Within PBEsol+D3(BJ), stannite Cu2ZnGeS4 (I-42m) is found to have a volume of 17.9 Å^3/atom.
orthorhombic InSe (Pnnm, no. 58) was studied in DFT-r2SCAN, where its volume equals 27.7 Å^3/atom.
Within DFT-HSE06, trigonal Be₃Mg₅S₆Se₂ (P3m1, no. 156) is found to have a volume of 20.2 Å^3/atom.
orthorhombic Pb₃S₄ (Pbam, no. 55) was studied in DFT-PBEsol, where its volume equals 25.4 Å^3/atom.
VAu5 (P2/m) (-0.75% biaxial strain in the (001) plane) was studied in DFT-HSE06, where its volume equals 17.4 Å^3/atom.
cubic NiSn (Pm3̄m, no. 221) was studied in DFT-r2SCAN, where its volume equals 15.8 Å^3/atom. Experimentally, NiSn (P63/mmc) has a volume of 18.18 Å³/atom (diffraction).
Within SevenNet-l3i5 (machine-learned potential), orthorhombic NaTe (Pbam, no. 55) is found to have a volume of 30.0 Å^3/atom.
trigonal GePb₅C₂ (P3m1, no. 156) was studied in DFT (LDA), where its volume equals 23.7 Å^3/atom.
MgZr2In (Cmmm) was studied in DFT-HSE06, where its volume equals 21.8 Å^3/atom.
Within SG4, V-phase Sc₂AlSi₂ is found to have a volume of 17.0 Å^3/atom.
hexagonal Sc₃Cu₂Zn₃ (P6̄2m, no. 189) was studied in DFT-r2SCAN, where its volume equals 17.1 Å^3/atom.
trigonal GaAl₅SbAs₅ (P3m1, no. 156) was studied in DFT-r2SCAN, where its volume equals 23.9 Å^3/atom.